Simulation summary

Within rSCAN, AgPt in No. 123 is found to have a density of states within about 0.4 eV of the Fermi level of 0.601 states/eV per atom, a Drude plasma energy (mean over directions) of 6.954 eV, a Drude plasma energy (in the basal plane) of 7.782 eV, a Drude plasma energy (along c) of 4.895 eV, a resistivity times mean free path, ρλ (mean over directions) of 8.896 10⁻¹⁶ Ω m² and a resistivity times mean free path, ρλ (in the basal plane) of 7.102 10⁻¹⁶ Ω m².
Nb_W (site 2 of 2) in TaW3Si8 in No. 123 (1 in 6) was studied in PBEsol (remark: doubtful), where its substitution energy equals -0.44 eV.
The (11-20) surface of SrGe2 in P-3m1 (10.3 Å film) was studied in PBEsol, where its work function equals 3.67 eV.
Within PBEsol, a neutral Cu interstitial in Si3CGe2 in P3m1 (24-atom cell, from the pure elements) is found to have a formation energy of 0.77 eV.
Neutral v_Ti (site 1 of 2) in La2Ti2SiO9 in No. 12 (28-atom cell) was studied in r²SCAN+rVV10, where its calculated widest gap near the Fermi level equals 2.280 eV and its calculated gap between filled and empty levels equals 0.000 eV.
The (10-10) surface of Hf2TaC3 in No. 164 (8.3 Å film) was studied in PBEsol, where its work function equals 3.81 eV.
Within PBE, the (0001) surface of ilmenite-type ZnSnO3 in No. 148 (9.5 Å film) is found to have a calculated band gap of 1.97 eV. When bulk ZnSnO3 (R-3) is measured, the optical gap is 3.7 eV (at an unstated temperature, by optical absorption).
ordered Sc0.25Al0.5In0.25N in No. 65 was studied in PBE, where its mean distance from Al to its 6 nearest neighbours equals 2.197 Å.
Within PET-MAD-S 1.6 (machine-learned potential), Ga_Pb in Sn2PbSi in No. 11 (1 in 8) is found to have a substitution energy of -0.42 eV.
Within HSE06@PBE, the (100) surface of HfSnS4 in No. 4 (18.6 Å film) is found to have an electron affinity of 5.64 eV.
W substituting for Nb (next to 4 C and 1 N) in Nb2Cr2CN in P4mm (1 in 8) was studied in SevenNet-0 (machine-learned potential), where its substitution energy equals 1.30 eV.
The (11-20) surface of RbSbF6 in No. 148 (15.5 Å film) was studied in PBEsol, where its electron affinity equals 4.60 eV.